formula  space group  system  method  calculated lowest direct band-gap energy E_dir [eV]  experimental value
ZnCl2  R-3m  at 1 GPa  DFT (LDA)  4.064  -
MgGa2GeN4  I-4  -1.5% biaxial strain in the (110) plane  PBE0@PBE  3.982  -
PbO  -  2D form  DFT-PBE  2.432  -
YAlIn2N4  Pmm2  -  DFT (LDA)  0.326  -
GeSiO4  P-6m2  -  DFT-HSE06  6.210  -
CuAu-ordered GaInP2  -  -  GLLB-SC  1.850  Ga0.5In0.5P (alloy, F-43m): band gap 1.98 eV
NaH  Fm-3m  -  HSE06@PBE  5.754  -
Hf2ZrSe6  P-31m  at 1.5 GPa  DFT-HSE06  1.828  -
Sn2SiGeSe8  -  2D form  PW91  0.311  -
MgZnO2  R3m  +1.2% biaxial strain in the (0001) plane  DFT-PBEsol  1.583  MgZnO2 (alloy, P63mc): band gap 4.5 eV (film)
BaSrZr2O6  R3m  -  DFT-HSE06  4.892  -
MgCd2SnO4  Amm2  -2% uniaxial strain along [010]  optB86b-vdW  0.542  -
K2NiF4-type Sr2SnO4  I4/mmm  +2% biaxial strain in the (100) plane  B3LYP  4.943  unstrained Sr2SnO4 (Cmce): optical gap 4.6 eV (roughly, at an unstated temperature, by optical absorption)
zinc-blende CdS  -  -  GW (G₀W₀@PBEsol)  1.877  band gap 2.42 eV (sphalerite, 298 K)
Zn3SSe2  Cmc21  -4.5% biaxial strain in the (100) plane, other dimensions held  DFT-PBEsol  1.925  -
InGa2AlAs4  Pm  -  HSE06@PBE  1.283  -
ferruccite (NaBF4)  Cmcm  +3.6% shear strain between [010] and [001]  HSE06@PBE  10.50  -
Hf2Sn2S7Se  Cm  +2% biaxial strain in the (001) plane  HSE06@PBE  0.950  -
Sr2PbSnO6  C2/m  +4.5% biaxial strain in the (001) plane, other dimensions held  DFT-PBE  0.685  -
MgGeAs2  I-42d  -  PBE0@PBE  2.041  -
ZnTe  -  -0.5% biaxial strain in the (001) plane  PW91  1.038  unstrained ZnTe (cubic, F-43m): band gap 2.26 eV (300 K)
InGaS2  -  sheet  DFT-r2SCAN  2.295  -
SrSc2SnO6  R32  -  DFT-PBE  1.549  -
CsCl  F-43m  -  HSE06@PBE  5.965  CsCl (Pm-3m): band gap 8.3 eV
In3AlO6  Cm  -  DFT-PBE  1.338  -
GeSc2SeTe3  Imm2  -1.5% uniaxial strain along [001]  DFT-PBE  0.149  -
Bi2InSbS6  -  2D form  HSE06@PBE  1.892  -
Sn2BiNbO6  -  2D form, +1.6% biaxial strain in its plane  DFT-HSE06  3.830  -
Si2GeO6  C222  -0.8% uniaxial strain along [100]  PBEsol+D3  4.490  -
Te3MoO12  R-3  +1% biaxial strain in the (0001) plane  GLLB-SC  3.245  -
WMoS2Se2  P-6m2  +1.5% biaxial strain in the (0001) plane  r2SCAN+rVV10  0.524  WMoS2Se2 (alloy, P63/mmc): optical gap 1.74 eV (nanostructure, UV-Vis absorbance)
CaCu2O2  I41/amd  +1.6% uniaxial strain along [110]  DFT (LDA)  1.246  -